Formula  Symmetry  Case  Functional  Result  experiment
BPO4  P21  at 15 GPa  DFT (PBEsol)  volume 9 A^3/atom  BPO4 (P3121) at ambient pressure: volume = 9.48 Å³/atom (diffraction)
WMo3C4  P6_3/mmc, no. 194  (0001)-plane biaxial strain: +2.4%  DFT (LDA)  electronic DOS in a window of about ±0.4 eV centered on the Fermi energy 0.371 states/eV per atom; energy difference ΔE with respect to the unstrained lattice 25.04 meV per atom; average in-plane stress (tensile positive) 15.73 GPa  -
Cu2NiPbS4  I-4, no. 82  uniaxial strain ∥ [001]: -0.8%  DFT (LDA)  electronic DOS in a window of about ±0.2 eV centered on the Fermi energy 0.652 states/eV per atom  -
Fe7Co6Ni  P2/m, no. 10  (001)-plane biaxial strain: -1%  DFT (PBE)  cell parameter a 6.279 angstrom; lattice parameter b 2.840 angstrom; lattice parameter c 9.091 angstrom; mass density 8.327 g/cc; mean distance to the closest neighbouring atom 2.451 angstrom; minimum distance from Co to its nearest neighbors 2.446 angstrom  -
Pb2LaNbO6  Pmm2  -  rev-vdW-DF2  conduction-band effective mass 0.41 m_0  -
NdLa  R-3m, no. 166  (0001)-plane biaxial strain: +0.75%  DFT (PBEsol)  electronic DOS in a window of about ±0.2 eV centered on the Fermi energy 7.995 states/eV per atom; mean magnitude of the group velocity on the Fermi surface 0.683 10⁵ m/s; degree of spin polarisation around EF 82.57 %; maximum local spin moment 3.521 μ_B  -
Be3Zn3S4Se2  Cm, no. 8  uniaxial strain ∥ [001]: +1%  HSE06@PBE  calculated band-gap energy 3.9 eV  -
monoclinic CoSb2  P21/c  +2.4% uniaxial strain along [100]  DFT (r2SCAN)  electronic DOS in a window of about ±0.4 eV centered on the Fermi energy 0.235 states/eV per atom; energy difference ΔE with respect to the unstrained lattice 5.791 meV per atom; uniaxial stress (+ tensile, − compressive) 4.140 GPa  -